Simulation summary

compound  space group  case  experiment  functional  remark  result
TaMoC₂  P6̄m2  -  -  LDA  -  DOS within ~0.4 eV of E_F 0.477 states/eV per atom
Al₃SbAs₂  P3m1  (112̄0) face, thickness t = 6.3 Å  -  PBE  -  ⟨d_NN⟩ 2.505 angstrom; vertical distance between the film's topmost and bottommost nuclei 5.008 angstrom; smallest interatomic separation 2.449 angstrom
Ge₅C₃  P4̄3m  -  -  PBEsol  -  polycrystalline shear modulus in the Voigt-Reuss-Hill approximation 95.76 GPa; modulus of elasticity (Hill average) 233.0 GPa; maximum zone-centre phonon frequency ω_max of the modelled cell 607.8 cm⁻¹; alloy formation energy referenced to the Fd3̄m phases of carbon and germanium 597.9 meV atom⁻¹; VRH Poisson's ratio 0.217; H_V (empirical estimate) 14.46 GPa
Nb₂W₃  Fmmm  (010) face, thickness t = 9.1 Å  -  PBE  -  ⟨d_NN⟩ 2.734 angstrom; vertical distance between the film's topmost and bottommost nuclei 6.885 angstrom; smallest interatomic separation 2.670 angstrom
lithium fluoride (LiF)  -  slab model of the (001) surface, roughly 10 Å in thickness, outermost Li sites occupied by Ag  -  MS2  -  ionisation energy 4.7 eV
W2MoReS8  Pmm2  neutral W vacancy (site 2 of 2), 24-atom cell, from the pure elements  -  PET-OMat-S (machine-learned potential)  doubtful: it includes the strain energy of another functional's geometry  defect formation energy 5.7 eV
1T-tantalum disulfide  P3̄m1  -  TaS2 (Fmm2): volume 35.06 Å³/atom (diffraction)  rev-vdW-DF2  -  atomic volume 19 Å3/atom
silicon carbide (SiC)  R3m  neutral vacant Si site (Va_Si), 54-atom simulation cell, -1% equibiaxial strain parallel to (111)  -  PBE  -  mean outward relaxation of the nearest neighbours around the defect 0.175 angstrom; largest atomic shift in the host crystal 0.198 angstrom